| Crystal | Symmetry | Case | Functional | Remark | Result | experimental value |
|---|---|---|---|---|---|---|
| w-InN | - | strained +4.5% in shear between [11̄00] and [0001] | PBEsol on HSE06 bands+SOC | - | orientation-averaged mobility of holes at 300 K 114.5 cm²/Vs | unstrained InN (wurtzite, P63mc): hole mobility = 30 cm²/(V s) (300 K) |
| C₂SiTi | R3m, no. 160 | at 3 GPa | PBEsol on HSE06 bands+SOC | - | orientation-averaged mobility of holes at 300 K 53.61 cm²/Vs; mobility of holes parallel to the basal plane at T = 300 K 36.13 cm²/Vs; hole mobility along the c axis at 300 K 88.57 cm²/Vs | - |
| IrNbSn | F4̄3m, no. 216 | under biaxial strain of -0.8% in the (001) plane | PBEsol on HSE06 bands+SOC | - | orientation-averaged mobility of holes at 300 K 85.48 cm²/Vs; μp (∥ strained plane, avg., 300 K) 80.99 cm²/Vs; μh (300 K, perpendicular to the strained plane) 94.45 cm²/Vs | - |
| MoN₂ | P6₃/mmc, no. 194 | at 2.5 GPa | PBEsol on HSE06 bands+SOC | - | orientation-averaged mobility of holes at 300 K 6133 cm²/Vs; mobility of holes parallel to the basal plane at T = 300 K 6088 cm²/Vs; hole mobility along the c axis at 300 K 6224 cm²/Vs | - |
| AlGaN₂ | I4̄2d, no. 122 | under biaxial strain of +1.6% in the (100) plane | PBEsol on HSE06 bands+SOC | doubtful | orientation-averaged mobility of holes at 300 K 63.32 cm²/Vs; μp (∥ strained plane, avg., 300 K) 55.76 cm²/Vs; μh (300 K, perpendicular to the strained plane) 78.45 cm²/Vs | Al0.5Ga0.5N (alloy, wurtzite, P63mc): hole mobility = 2.7 cm²/(V s) (film, 2.2e+17 carriers per cm³, p-type, Mg-doped, on AlN/sapphire template) |
| Ge₂Si | I4̄m2, no. 119 | strained +1.5% in shear between [001] and [110] | PBEsol on HSE06 bands+SOC | - | orientation-averaged mobility of holes at 300 K 3675 cm²/Vs | - |
| Al₂PSb | R3m, no. 160 | at 4 GPa | PBEsol on HSE06 bands+SOC | doubtful: the k-mesh, or the interpolation on it, may be too coarse | orientation-averaged mobility of holes at 300 K 736.1 cm²/Vs; mobility of holes parallel to the basal plane at T = 300 K 1027 cm²/Vs; hole mobility along the c axis at 300 K 153.6 cm²/Vs | - |
| AlAuHf | F4̄3m, no. 216 | - | PBEsol on HSE06 bands+SOC | doubtful | orientation-averaged mobility of holes at 300 K 40.12 cm²/Vs; μp (∥ strained plane, avg., 300 K) 40.12 cm²/Vs; μh (300 K, perpendicular to the strained plane) 40.12 cm²/Vs | - |
| chalcopyrite ZnSiP2 | I-42d | - | PBEsol on HSE06 bands+SOC | doubtful | orientation-averaged mobility of holes at 300 K 369.6 cm²/Vs; mobility of holes parallel to the basal plane at T = 300 K 339.2 cm²/Vs; hole mobility along the c axis at 300 K 430.4 cm²/Vs; μp (∥ strained plane, avg., 300 K) 384.8 cm²/Vs; μh (300 K, perpendicular to the strained plane) 339.2 cm²/Vs | hole mobility = 25 cm²/(V s) (295 K) |
| wurtzite AsB | P6₃mc, no. 186 | [0001] axis strained uniaxially by -4.5% | PBEsol on HSE06 bands+SOC | doubtful | orientation-averaged mobility of holes at 300 K 4289 cm²/Vs; hole mobility along the stress direction at 300 K 2999 cm²/Vs; mean hole mobility transverse to the applied stress at 300 K 4934 cm²/Vs | - |
| half-Heusler TiPtGe | F-43m | - | PBEsol on HSE06 bands+SOC | doubtful: the result may have an error that comes from the set-up or the analysis | orientation-averaged mobility of holes at 300 K 86.80 cm²/Vs | - |
| SnGe2Si5 | P-42m | - | PBEsol on HSE06 bands+SOC | - | orientation-averaged mobility of holes at 300 K 2010 cm²/Vs; mobility of holes parallel to the basal plane at T = 300 K 1884 cm²/Vs; hole mobility along the c axis at 300 K 2264 cm²/Vs; hole mobility along the stress direction at 300 K 2264 cm²/Vs; mean hole mobility transverse to the applied stress at 300 K 1884 cm²/Vs | - |
| InN₂Sc | Pmmn, no. 59 | - | PBEsol on HSE06 bands+SOC | - | orientation-averaged mobility of holes at 300 K 144.6 cm²/Vs | - |
| Al4P3As | P-4m2 | - | PBEsol on HSE06 bands+SOC | doubtful | orientation-averaged mobility of holes at 300 K 129.7 cm²/Vs; mobility of holes parallel to the basal plane at T = 300 K 139.9 cm²/Vs; hole mobility along the c axis at 300 K 109.3 cm²/Vs; μp (∥ strained plane, avg., 300 K) 139.9 cm²/Vs; μh (300 K, perpendicular to the strained plane) 109.3 cm²/Vs | - |
| Ti2Pt2GeSi | R3m | - | PBEsol on HSE06 bands+SOC | - | orientation-averaged mobility of holes at 300 K 74.43 cm²/Vs; mobility of holes parallel to the basal plane at T = 300 K 77.94 cm²/Vs; hole mobility along the c axis at 300 K 67.39 cm²/Vs | - |
| HNaPd₂ | Fd3̄m, no. 227 | - | PBEsol on HSE06 bands+SOC | doubtful: the result may have an error that comes from the set-up or the analysis | orientation-averaged mobility of holes at 300 K 27.79 cm²/Vs | - |
| CsRbMg2P2 | P4mm | - | PBEsol on HSE06 bands+SOC | doubtful: the result may have an error that comes from the set-up or the analysis | orientation-averaged mobility of holes at 300 K 15.28 cm²/Vs | - |
| TaRuSb | F-43m | +1.2% uniaxial strain along [001] | PBEsol on HSE06 bands+SOC | - | orientation-averaged mobility of holes at 300 K 114.0 cm²/Vs; hole mobility along the stress direction at 300 K 123.4 cm²/Vs; mean hole mobility transverse to the applied stress at 300 K 109.2 cm²/Vs | - |
| B3NP2 | Imm2 | -1.5% uniaxial strain along [010] | PBEsol on HSE06 bands+SOC | doubtful | orientation-averaged mobility of holes at 300 K 728.1 cm²/Vs; mean hole mobility transverse to the applied stress at 300 K 1017 cm²/Vs | - |
| 2H-Se₂W | P6₃/mmc, no. 194 | [112̄0] axis strained uniaxially by -0.5% | PBEsol on HSE06 bands+SOC | - | orientation-averaged mobility of holes at 300 K 425.6 cm²/Vs; hole mobility along the stress direction at 300 K 467.3 cm²/Vs; mean hole mobility transverse to the applied stress at 300 K 404.7 cm²/Vs | Se2W (P63/mmc): hole mobility = 200 cm²/(V s) (single crystal, 1e+17 carriers per cm³, p-type, as-grown) |
| InGa2AlP4 | I-42m | - | PBEsol on HSE06 bands+SOC | - | orientation-averaged mobility of holes at 300 K 159.6 cm²/Vs; mobility of holes parallel to the basal plane at T = 300 K 161.0 cm²/Vs; hole mobility along the c axis at 300 K 156.7 cm²/Vs | - |
| BeHgS₂ | I4̄2d, no. 122 | - | PBEsol on HSE06 bands+SOC | doubtful | orientation-averaged mobility of holes at 300 K 20.39 cm²/Vs; hole mobility along the c axis at 300 K 19.79 cm²/Vs | - |
| AlN₄Sc₃ | R3̄m, no. 166 | - | PBEsol on HSE06 bands+SOC | doubtful | orientation-averaged mobility of holes at 300 K 441.2 cm²/Vs; mobility of holes parallel to the basal plane at T = 300 K 317.0 cm²/Vs | - |
| PSi | P3̄m1, no. 164 | - | PBEsol on HSE06 bands+SOC | doubtful | orientation-averaged mobility of holes at 300 K 263.5 cm²/Vs; mobility of holes parallel to the basal plane at T = 300 K 114.8 cm²/Vs; hole mobility along the c axis at 300 K 560.9 cm²/Vs | - |
| TeS2 | C2 | at 1 GPa | PBEsol on HSE06 bands+SOC | - | orientation-averaged mobility of holes at 300 K 81.20 cm²/Vs | - |
| macedonite (O₃PbTi) | - | - | PBEsol on HSE06 bands+SOC | - | orientation-averaged mobility of holes at 300 K 61.66 cm²/Vs; mobility of holes parallel to the basal plane at T = 300 K 77.06 cm²/Vs; hole mobility along the c axis at 300 K 30.88 cm²/Vs; hole mobility along the stress direction at 300 K 77.06 cm²/Vs; mean hole mobility transverse to the applied stress at 300 K 53.97 cm²/Vs | - |
| BS | P-3m1 | - | PBEsol on HSE06 bands+SOC | doubtful | orientation-averaged mobility of holes at 300 K 140.0 cm²/Vs; hole mobility along the c axis at 300 K 272.5 cm²/Vs | - |
| GaAlP2 | R3m | +0.75% biaxial strain in the (0001) plane | PBEsol on HSE06 bands+SOC | doubtful | orientation-averaged mobility of holes at 300 K 191.3 cm²/Vs; μh (300 K, perpendicular to the strained plane) 392.4 cm²/Vs | - |
| BSe | R3̄m, no. 166 | under biaxial strain of +1% in the (0001) plane | PBEsol on HSE06 bands+SOC | doubtful | orientation-averaged mobility of holes at 300 K 347.4 cm²/Vs; μh (300 K, perpendicular to the strained plane) 586.5 cm²/Vs | - |
| Ga3AlN4 | I-42m | -3% uniaxial strain along [001] | PBEsol on HSE06 bands+SOC | doubtful | orientation-averaged mobility of holes at 300 K 80.47 cm²/Vs; hole mobility along the stress direction at 300 K 105.0 cm²/Vs; mean hole mobility transverse to the applied stress at 300 K 68.21 cm²/Vs | - |
| wurtzite BeSe | P6₃mc, no. 186 | - | PBEsol on HSE06 bands+SOC | - | orientation-averaged mobility of holes at 300 K 361.2 cm²/Vs; mobility of holes parallel to the basal plane at T = 300 K 447.4 cm²/Vs; hole mobility along the c axis at 300 K 188.9 cm²/Vs | - |
| GaPtTa | F4̄3m, no. 216 | [110] axis strained uniaxially by +1% | PBEsol on HSE06 bands+SOC | - | orientation-averaged mobility of holes at 300 K 249.2 cm²/Vs; hole mobility along the stress direction at 300 K 315.7 cm²/Vs; mean hole mobility transverse to the applied stress at 300 K 215.9 cm²/Vs | - |